Computed values

- tetragonal In4GaP4As (space group I-4m2, No. 119): MACE-MPA-0 (machine-learned potential) lowest q = 0 optical phonon frequency ν_opt (minus sign if imaginary) 50.57 cm⁻¹
- double perovskite Cs2NaYBr6, under biaxial strain of +0.8% in the (001) plane: rSCAN conduction-band effective mass 1.36 m0
- ReTe2 (space group P-6m2): rev-vdW-DF2 volume per atom 26.1 Å³ per atom
- orthorhombic GeClI (space group Pnma, No. 62): optB88-vdW (remark: doubtful) hole effective mass (harmonic mean over directions) 0.842 m0
- trigonal Cd4HgZnTe6 (space group P3m1, No. 156): PBEsol bulk elastic modulus 43 GPa
- C12H11Cl3CoN6 (space group P-1), at 0.5 GPa: SevenNet-0+D3(BJ) (machine-learned potential) lowest q = 0 optical phonon frequency ν_opt (minus sign if imaginary) 30.73 cm⁻¹
- CoNi2Si4 (space group R-3m): PBEsol lowest q = 0 optical phonon frequency ν_opt (minus sign if imaginary) 144.1 cm⁻¹
- orthorhombic BaSr3SeTe3 (space group Amm2, No. 38), under biaxial strain of +2% in the (010) plane: TPSSh calculated lowest direct band-gap energy E_dir 2.397 eV
- orthorhombic La3Pt2Ge2 (space group Immm, No. 71): PBEsol DOS near EF (about ±0.2 eV) 0.826 states/eV per atom
- tetragonal BaSrCa2P2O (space group I4mm, No. 107): PBEsol elastic-constant Debye temperature TD 362.4 K
- rhombohedral Ag3InSnBi (space group R3, No. 146), strained +3% in shear between [0001] and [1-100]: r2SCAN (remark: doubtful: the cells may differ in a second way, such as a distortion that only some of them made, so their differences needn't come from the stated change) energy difference ΔE with respect to the unstrained lattice -0.644 meV/atom, shearing stress -0.018 GPa
- rhombohedral IrI3 (space group R-3, No. 148): rVV10 E_f -0.51 eV per atom
- rhombohedral CaZnGe2O6 (space group R-3, No. 148): PBEsol (remark: doubtful) hole effective mass (harmonic mean over directions) 2.162 m0
- Ag2CdSiSTe3 (space group Cm), Cm order with 50% unlike pairs: r2SCAN conduction-band effective mass 0.13 m0
- MnIrCoAl (space group P4/nmm): r2SCAN density ρ 10.72 g/cm^3, average nearest-neighbor distance 2.551 angstrom
- PbBi2HfO6 (space group R3), on the lattice of CaBi2HfO6: HSE06 calculated lowest direct band-gap energy E_dir 3.471 eV
- tetragonal OsNi6Cu (space group P4/mmm, No. 123): r2SCAN elastic tensor component C33 315.4 GPa, elastic tensor component C44 152.7 GPa, ν_VRH 0.309, isotropic aggregate VP 5.773 km/s, isotropic aggregate VS 3.033 km/s, elastic-constant Debye temperature TD 454.2 K
- MgMnW2O8 (space group P2), spins 120° spiral: PBEsol average nearest-neighbor distance 1.883 angstrom
- monoclinic VAu4 (space group C2/m, No. 12), under biaxial strain of +2% in the (100) plane: HSE06 magnetization M 0.00 μ_B/atom [experiment: unstrained VAu4 (I4/m): saturation moment per atom 0.2 μB (approximate, one of several experimental values)]
- monoclinic CdBH5 (space group C2/c, No. 15): HSE06 average nearest-neighbor distance at the 2-coordinate Cd site 1.836 angstrom
- triclinic C20H16 (space group P-1, No. 2), at a pressure of 3 GPa: HSE06+D3 volume per atom 7.9 Å³ per atom [experiment: C20H16 (P-1) at ambient pressure: volume 9.36 Å³/atom (143 K, diffraction)]
- Fe3Al (space group Fm-3m), -0.75% uniaxial strain along [110]: MS-B86bl (remark: doubtful: the cells may differ in a second way, such as a distortion that only some of them made, so their differences needn't come from the stated change) magnetization M 1.72 μ_B/atom [experiment: unstrained Fe3Al (Fm-3m): saturation moment per atom 1.3 μB]
- tetragonal HfFe2B2 (space group I4/mmm, No. 139), under biaxial strain of +0.75% in the (001) plane: PBEsol DOS near EF (about ±0.4 eV) 0.638 states/eV per atom, largest local spin magnetic moment μ_spin 1.360 μB, MAE (positive for easy axis) 0.076 meV/atom, magnetocrystalline anisotropy energy density (positive for an easy axis) 1.199 MJ/m³, orbital moment m_orb of the most strongly magnetic element 0.034 μB, energy difference ΔE with respect to the unstrained lattice 1.902 meV/atom
- tetragonal Sr2RhFeSn2 (space group P-4m2, No. 115): r2SCAN (remark: not the ground state) magnetization M 0.48 μ_B/atom